Computed values

In the lab, NaFe4Sb12 (Im-3) shows an ordered moment of 0.25 μB (for Fe). Calculations on NaFe4Sb12 (R3) with r2SCAN yield a largest atomic moment of 2.78 μB, a magnetisation of 0.00 T, a size of the spin polarisation at Fermi level of 0.00 % and a lead of parallel spins over the best other order of -31 meV per magnetic atom. Calculations on I3 Sn1 Sr2 (P-3m1, no. 164) (gap: HSE06, wavelength: 589, thickness: 500) with r2SCAN+rVV10 with independent particles and HSE06's gap, at long wavelengths yield a long-wave refractive index by independent particles of 2.47 and a long-wave birefringence by independent particles of 0.333. Calculations on SrIrO4 (Pbcm) with HSE06 yield a theoretical least direct gap of 1.20 eV. Calculations on the (301) surface of KRu4O8 (I4/m) with r2SCAN yield a work function of 4.62 eV. With r2SCAN, we obtain for Li4 Na2 Te9 Ti4 (P3m1, no. 156) (remark: the magnetic order is undecided) a net magnetic moment of 0.22 μB/atom. With r2SCAN, we obtain for AlWO3 (R-3) a volume of 9.6 Å³/atom. Experiment gives CuAl2O4 (Fd-3m) a density of 4532 kg/m³ (293 K). Calculations on CuAl2O4 (P42/mcm) with r2SCAN+U+rVV10 yield a density of 3.72 g/cm³ and an energy above competing phases of 195 meV/atom. Calculations on the (2 1 1) surface of trimanganese silicide (Mn3Si) (Pm-3m, no. 221) with r2SCAN yield a surface energy of 1.98 J/m2. Calculations on Fe1 O6 Si2 Sr1 (P6_3/mcm, no. 193) with r2SCAN+U yield a net magnetic moment of 0.00 μB/atom. With r2SCAN+rVV10, we obtain for Si3O4N2H2 (C2/c) a formation energy of -2.03 eV/atom. Calculations on a Be4 P2 S1(11-23) slab (R-3m, no. 166) with r2SCAN+rVV10 (remark: perhaps lowered by a distortion) yield a surface energy of 0.31 J/m2. Calculations on Ca3 In1 Sb1 Te3 (Pm-3m, no. 221) with r2SCAN+rVV10 yield a net magnetic moment of 0.00 μB/atom. With r2SCAN+U, we obtain for Mo3O8 (P21/c) a theoretical band gap of 1.22 eV. Measurements on MgO (Fm-3m) find a density of 3.57 g/cm³ (periclase). With r2SCAN+U, we obtain for magnesium monoxide (MgO) a density of 3.60 g/cm³. With r2SCAN, we obtain for Mn4NiRhGaSi (Pmm2) a net magnetic moment of 0.19 μB/atom. With r2SCAN, we obtain for FeAlGe (P4/nmm) a shear modulus of 78 GPa and a Young's modulus of 180 GPa. With r2SCAN, we obtain for Cu1 H6 Ra1 Rh1 (I4/mcm, no. 140) a volume of 14.4 Å³/atom. With r2SCAN+rVV10, we obtain for Bi1 In1 Nb3 (P4/nmm, no. 129) a formation energy of -0.06 eV/atom. Calculations on B1 Ni1 O4 Y1 (Pnma, no. 62) with r2SCAN+U yield a formation energy of -2.73 eV/atom. With r2SCAN+U, we obtain for Ca1 F6 Mn2 (Ccce, no. 68) a theoretical band gap of 4.43 eV. Calculations on Hf2Ni6Al5 (Pm-3) with r2SCAN yield a bulk modulus of 168 GPa. Calculations on Cu1 Mg4 O5 (I4/mmm, no. 139) with r2SCAN+DMFT at 600 K yield a magnetic ions' share of the states at the poorer edge of the gap by DMFT, taken as 0 if there is no gap or a wide band sets it of 48 %. With a test of r2SCAN+U's magnetic order (no splitting calculated), we obtain for V2MoO4 (P4122) (remark: not an altermagnet) a mean altermagnetic splitting in HSE06 of 0.000 eV. Calculations on Th3Ga2P2 (R-3m) with r2SCAN yield a volume of 24.0 Å³/atom.